Task: estimate the r2SCAN meta-GGA result for K2CdZnP2 in P-6m2.
Answer: elastic constant C13 10.85 GPa, elastic constant C33 41.29 GPa, elastic constant C44 16.83 GPa, Poisson's ratio (Hill average) 0.224, longitudinal speed of sound in a polycrystal 4.553 km/s and transverse speed of sound in a polycrystal 2.717 km/s

Q: What does RPBE give for a two-dimensional (2D) nanosheet of NbTe₄W (remark: doubtful: it includes the strain energy of another functional's geometry)?
A: The formation energy is -0.21 eV/atom.

Task: estimate the RPBE result for monoclinic Li₂O₃Zr in C2/c, No. 15 (biaxially strained by +0.5% in the (001) plane).
Answer: mean electron effective mass 0.78 m_e

Task: estimate the MACE-MPA-0 (machine-learned potential) result for HfMn₂V in Fm3̄m, No. 225 (remark: without LO-TO splitting).
Answer: highest zone-center phonon frequency 241 cm-1

Task: estimate the DFT (PBEsol) result for B11 CuTi.
Answer: volume 13.8 Å³/atom
As measured, CuTi (P4/nmm) has a volume of 14.22 Å³/atom (diffraction).

Q: What does DFT (PBEsol) give for a sheet of GeSe?
A: The electron affinity is 3.51 eV.

Q: What does r2SCAN+SOC give for rutile O₂W in P4₂/mnm, No. 136 ((110) plane strained biaxially by -3%, remaining dimensions unchanged)?
A: The density of states within about 0.2 eV of the Fermi level is 0.196 states/eV per atom.

Task: estimate the DFT (PBEsol) result for FHK₂ in P4/mmm, No. 123 ((110) plane strained biaxially by +3%, remaining dimensions unchanged).
Answer: mean distance to the nearest neighbour 2.711 Å, shortest distance from H to its first shell of neighbours 2.711 Å and longest distance from H to its first shell of neighbours 2.792 Å